When rock-salt scandium arsenide (space group Fm-3m, cubic) is calculated with SCAN, the mean atomic volume is 20 A^3/atom. When it is measured, the volume is 20.39 Å³/atom (diffraction).
We ran SevenNet-l3i5 (machine-learned potential) on Ba2ZrTiO6 (space group P4/mmm) and found that its mean atomic volume is 14 A^3/atom.